DFT results

Crystal; Symmetry; System; measured; Method; Remark; Result
ordered NbWS1.5Se2.5; P3m1; Cl-for-Se substitution (Cl_Se) (site 3 of 5), 20% Cl; -; PBE+D3(BJ); -; "unit-cell edge length a 3.267 angstrom; lattice constant c 24.96 angstrom; ⟨d_NN⟩ (dopant site, 3-fold coordination) 2.518 angstrom; ΔV_atom/V_atom -1.465 %"
α-cristobalite SiO2; -; (001)-oriented surface, 7.0 Å film; SiO2 (amorphous): ionisation energy 9.4 eV; PBEsol; -; E_vac − E_VBM 8.11 eV
ilmenite-type NiTiO3; -; (0001)-oriented surface, 9.2 Å film; -; PBEsol+U; -; maximum atom-resolved spin moment 1.706 Bohr magnetons
wurtzite MgSe; -; (10-10)-oriented surface, 7.3 Å film; -; PBEsol; -; E_vac − E_CBM 3.60 eV
ordered Ge0.5Si0.5O2; C2/m; (100)-oriented surface, 13.1 Å film; -; r2SCAN; -; surface formation energy 1.93 J/m^2
LaCo2B2; I4/mmm; (100)-oriented surface, 3.6 Å film; -; vdW-DF2; doubtful: it includes the strain energy of another functional's geometry; surface formation energy 1.85 J/m^2
Lu; P6_3/mmc; (0001)-oriented surface, 8.0 Å film; -; PBEsol; -; surface formation energy 1.27 J/m^2
tetragonal spinel NiCr2O4; -; Sb-for-Ni substitution (Sb_Ni), 1 in 4; -; HSE06; -; "net spin magnetic moment per cell 19 Bohr magnetons; maximum atom-resolved spin moment 2.922 Bohr magnetons"
β-Si3N4; -; (0001)-oriented surface, 4.4 Å film; -; HSE06@PBE; -; E_vac − E_VBM 6.74 eV
HfTiPtSe6; P3m1; neutral vacant Ti site (Va_Ti), 36-atom cell; -; optB88-vdW; -; density of states N(E) averaged over approximately E_F ± 0.4 eV 0.293 states/eV per atom
BaCa2Ta3O9; P-3m1; -; -; PBEsol; -; "ρ_calc 7.688 g/cc; average nearest-neighbor distance ⟨d_NN⟩ 2.142 angstrom; unit-cell edge length a 5.694 angstrom; lattice constant c 6.957 angstrom; mean interatomic distance between barium and its 12 nearest neighbouring atoms 2.875 angstrom; mean interatomic distance between calcium and its 12 nearest neighbouring atoms 2.835 angstrom"
YF3; Pm-3m; -; YF3 (Pnma): volume 11.95 Å³/atom (diffraction); SevenNet-l3i5 (machine-learned potential); -; volume 21.3 Å³/atom
PbHg2Zn3Se6; Cm; -; -; PET-MAD-S 1.6 (machine-learned potential); -; volume 26.8 Å³/atom
TiGeO4; Cmmm; (010)-oriented surface, 6.4 Å film; -; r2SCAN; -; surface formation energy 0.89 J/m^2
ordered Si0.75Ge0.25; Imm2; neutral Ge self-interstitial (Ge_i), 32-atom cell, Si-rich; -; PBE; doubtful; defect formation enthalpy ΔH_f 2.58 eV
CuSb2GaSe5; P3m1; isolated sheet, 1 layer; -; LDA; -; density of states N(E) averaged over approximately E_F ± 0.2 eV 0.196 states/eV per atom